First-principles data

Compound & Symmetry & System & Theory & Remark & top zone-centre optical mode [1/cm] & experiment \\
\hline
Mg8SeTe7 & P3m1, no. 156 & - & PBEsol & without LO-TO splitting & 304 & - \\
Al5AsSb4 & I-4, no. 82 & - & r2SCAN & without LO-TO splitting & 329 & - \\
CSi3 & Pmmn & - & GFN1-xTB (tight binding) & without LO-TO splitting & 673 & - \\
Y2AuO2 & I4/mmm, no. 139 & - & HSE06 & without LO-TO splitting & 537 & - \\
MgAgGaTe3 & Cm & - & HSE06 & without LO-TO splitting & 262 & - \\
Y6AlGaN2 & Fm-3m, no. 225 & +4.5% shear strain between [110] and [001] & HSE06 & without LO-TO splitting & 441 & - \\
vacancy-ordered double perovskite Rb2SnCl6 & Fm-3m, no. 225 & - & PBEsol & without LO-TO splitting & 300 & highest zone-centre phonon = 318 cm⁻¹ (at room temperature, by Raman spectroscopy, on small crystals) \\
Li5NBr2 & Immm, no. 71 & +3.38% shear strain between [010] and [100] & r2SCAN & without LO-TO splitting & 654 & - \\
L12 Pt3Sn & Pm-3m, no. 221 & -2% biaxial strain in the (001) plane & HSE06 & without LO-TO splitting & 187 & - \\
SiO2 & P6322, no. 182 & +0.8% uniaxial strain along [0001] & r2SCAN & without LO-TO splitting & 1251 & unstrained SiO2 (P42/mnm): highest zone-centre phonon = 966.2 cm⁻¹ (Raman) \\
Y2IrGa3 & Cm, no. 8 & - & PET-OMAD-S (machine-learned potential) & without LO-TO splitting & 219 & - \\
LuVS4 & C2/c, no. 15 & - & PBEsol & without LO-TO splitting & 426 & - \\
VOs & Pm-3m, no. 221 & - & PBEsol & without LO-TO splitting & 117 & - \\
ScAlN2 & C2/m, no. 12 & - & r2SCAN & without LO-TO splitting & 733 & - \\
CsTlHfF6 & P312, no. 149 & - & PBEsol & without LO-TO splitting & 565 & - \\
Ti2Mo2Ru & I4/mmm, no. 139 & - & PBEsol & without LO-TO splitting & 336 & - \\
PtAu3 & C2/m, no. 12 & +1.2% biaxial strain in the (001) plane & r2SCAN & without LO-TO splitting & 156 & - \\
TeO2 & Fdd2, no. 43 & - & PBEsol & doubtful: it relaxed to a cell whose proportions differ from the given one's by over 8%; without LO-TO splitting & 702 & TeO2 (P43212): highest zone-centre phonon = 786 cm⁻¹ (single crystal, 85 K, Raman scattering) \\
BaSrPdGa & R3m, no. 160 & at 2 GPa & PBEsol & without LO-TO splitting & 197 & - \\
AuZn2AlTe4 & I-42m, no. 121 & - & r2SCAN & without LO-TO splitting & 312 & - \\
CaSnO3 & R-3, no. 148 & -2% uniaxial strain along [11-20] & CAM-B3LYP & without LO-TO splitting & 650 & - \\
In3Al2Sb2As3 & R3m, no. 160 & +2% uniaxial strain along [1-100], other dimensions held & PET-MAD-S 1.6 (machine-learned potential) & without LO-TO splitting & 351 & - \\
Cd5ZnSSe5 & R3, no. 146 & - & PET-MAD-S 1.6 (machine-learned potential) & without LO-TO splitting & 268 & - \\
pyrite PtP2 & - & - & PET-OMAD-S (machine-learned potential) & without LO-TO splitting & 488 & - \\
Zr2HgI2Br2 & C2/m & - & r2SCAN & without LO-TO splitting & 249 & - \\
Sr2CaGaN3 & P4/mmm, no. 123 & +3.6% shear strain between [110] and [001] & PBEsol & without LO-TO splitting & 807 & - \\
CdGa2S4 & P-42m, no. 111 & - & PET-OMat-S (machine-learned potential) & without LO-TO splitting & 333 & CdGa2S4 (I-4): highest zone-centre phonon = 367 cm⁻¹ (infrared reflectivity) \\
Co3CuAl4 & P4/mmm, no. 123 & - & r2SCAN & without LO-TO splitting & 418 & - \\
In4Se3S & R3m, no. 160 & - & LDA & without LO-TO splitting & 269 & - \\
NbRu2Al & Fm-3m & - & PET-MAD-S 1.6 (machine-learned potential) & without LO-TO splitting & 291 & - \\
TaRuCoZn & F-43m, no. 216 & - & SevenNet-l3i5 (machine-learned potential) & without LO-TO splitting & 188 & - \\
B2 AuMg & Pm-3m & +2.25% biaxial strain in the (001) plane, other dimensions held & EAM (force field) & without LO-TO splitting & 235 & - \\